crystal	symmetry	functional	remark	ΔHf [eV/atom]	observed
Pb4Cd2SeTe5	P3m1, #156	PET-OMat-S (machine-learned potential)	-	-0.39	-
Ti3O	R-3c, #167	PBEsol	-	-1.50	-
L12 TiPd3	Pm-3m	RPA@r2SCAN	-	-0.67	TiPd3 (P63/mmc): formation enthalpy = -260 kJ/mol (powder, direct synthesis calorimetry)
Ag2HgSbTe4	I-42m, #121	LDA	doubtful: it includes the strain energy of another functional's geometry	0.05	-
Nb4InGeN2	P-6m2, #187	HSE06	doubtful: it includes the strain energy of another functional's geometry	-0.71	-
Cd3ZnSeTe3	R3m, #160	r2SCAN-L	doubtful: it includes the strain energy of another functional's geometry	-0.57	-
Au3TeSe3Br	R3m	SCAN	doubtful: it includes the strain energy of another functional's geometry	0.01	-
MgGeSe2	P63mc, #186	rVV10	-	-0.66	-
W3MoRu2	Cmmm	PET-OMAD-S (machine-learned potential)	-	0.20	-
Sc3Ga4Si2	P-62m, #189	HSE06	-	-0.55	-
HfPdCu	I4mm, #107	HSE06	doubtful: it includes the strain energy of another functional's geometry	-0.62	-
Mg2Zn4S3Te3	P3m1, #156	PBEsol	-	-0.70	-
Ti2TaVC4	R-3m, #166	LDA	doubtful: it includes the strain energy of another functional's geometry	-0.77	-
Li4Co	I4/m, #87	PBEsol	-	0.24	-
ZrCu2Sn	P63/mmc, #194	MACE-MPA-0 (machine-learned potential)	-	-0.26	-
Na2ZnGeCl6	R3, #146	r2SCAN+SOC	-	-1.49	-
Mo2Co3Pt	P-6m2	PBEsol	-	0.12	-
ZnHfN2	I41/amd, #141	MS0	-	-0.95	-
Sc6In4AlGa	I4/mmm, #139	vdW-DF-cx	-	-0.51	-
Sb2OSSe	C2/m, #12	HSE06+D3(BJ)	-	-0.66	-
AgCd2AlO4	I-42m	rSCAN	doubtful: it includes the strain energy of another functional's geometry	-1.66	-
BaBiO3	R3, #146	LDA	doubtful: it includes the strain energy of another functional's geometry	-2.11	-
HfIr2B2	I4/mmm	MACE-MPA-0 (machine-learned potential)	-	-0.66	-
LaBiAl2O6	R3, #146	PBEsol	-	-2.78	-